{"formula": "rocksalt YS", "sg": "Fm-3m", "xc": "r2SCAN", "formation energy [eV per atom]": -2.26}
{"formula": "palmierite-type Ba3V2O8", "xc": "HSE06", "highest phonon at Γ with LO-TO splitting [cm⁻¹]": 961}
{"formula": "CdSc2S4", "sg": "Fd-3m", "xc": "PBE", "lattice constant a [Å]": 10.822, "measured": "a = 10.733 Å (spinel)"}
{"formula": "MnWO4", "sg": "P2/c", "xc": "HSE06", "theoretical least direct gap [eV]": 3.63}
{"formula": "triclinic CuWO4", "sg": "P-1", "xc": "rVV10", "remark": "in its own antiferromagnetic order", "magnetic moment [μB per atom]": 0.00}
{"formula": "pyrite-type RuS2", "sg": "Pa-3", "xc": "revPBE+D3", "lattice constant a [Å]": 5.570, "measured": "a = 5.58 Å (pyrite)"}
{"formula": "half-Heusler ZrCoSb", "sg": "F-43m", "xc": "vdW-DF3-opt2", "formation energy [eV per atom]": -0.77}
{"formula": "delafossite AgInO2", "sg": "R-3m", "xc": "HSEsol", "lattice constant a [Å]": 3.260, "lattice constant c [Å]": 18.703, "measured": "a = 3.276, c = 18.875 Å (3-layer polytype, powder X-ray diffraction)"}
{"formula": "Zr2InC MAX phase", "sg": "P63/mmc", "xc": "vdW-DF-cx", "formation energy [eV per atom]": -0.80}
{"formula": "ScOs2", "sg": "P63/mmc", "xc": "revPBE+D3", "spin moment of Os [μB]": 0.00}
{"formula": "cubic ScN", "xc": "r2SCAN0", "volume [Å³ per atom]": 11.3, "measured": "volume = 11.39 Å³/atom (diffraction)"}
{"formula": "xenotime YPO4", "sg": "I41/amd", "xc": "LDA", "theoretical band gap [eV]": 6.01, "measured": "optical gap = 8.55 eV (powder, 7 K, exciton peak in VUV luminescence excitation spectrum)"}
{"formula": "β-RuP4", "sg": "P-1", "xc": "r2SCAN+D3", "formation energy [eV per atom]": -0.56}
{"formula": "tetragonal BaCuSeF", "sg": "P4/nmm", "case": "using the r²SCAN-relaxed structure", "xc": "DD-RSH-CAM with spin-orbit coupling", "theoretical band gap [eV]": 3.32, "measured": "band gap = 3.0 eV (298 K, bulk sample, undoped)"}
{"formula": "orthorhombic AgIO3", "sg": "Pca21", "xc": "PBE", "formation energy [eV per atom]": -0.26, "measured": "formation enthalpy = -42.02 kcal/mol (298 K)"}
{"formula": "CdI2-type MnI2", "xc": "r2SCAN", "spin moment of Mn [μB]": 4.56, "measured": "ordered moment = 4.6 μB (CdI2 type, for Mn, helimagnetic phase)"}
{"formula": "C15 NbCr2", "sg": "Fd-3m", "xc": "vdW-DF3-opt2", "magnetic moment [μB per atom]": 0.00}
{"formula": "LiCrGe2O6", "sg": "P21/c", "xc": "LDA", "elastic constant C33 [GPa]": 173, "elastic constant C44 [GPa]": 57.7, "elastic constant C66 [GPa]": 62.7}
{"formula": "tetragonal CsAuBr3 perovskite", "sg": "I4/mmm", "xc": "vdW-DF-cx", "formation energy [eV per atom]": -0.91}
{"formula": "body-centered orthorhombic BeH2", "xc": "r2SCANh", "theoretical least direct gap [eV]": 6.72}
{"formula": "cubic Eu3S4", "sg": "I-43d", "xc": "rVV10", "formation energy [eV per atom]": -2.09}
{"formula": "monoclinic P2Se5", "sg": "P21/c", "case": "r2SCAN+rVV10 optimized structure", "xc": "G₀W₀@r2SCAN", "theoretical band gap [eV]": 2.31}
{"formula": "cubic KTaO3", "xc": "r2SCAN+rVV10", "cohesive energy [eV per atom]": 6.55}
{"formula": "rocksalt LaSb", "xc": "PBEsol", "lattice constant a [Å]": 6.452, "measured": "a = 6.48 Å (NaCl type (B1))"}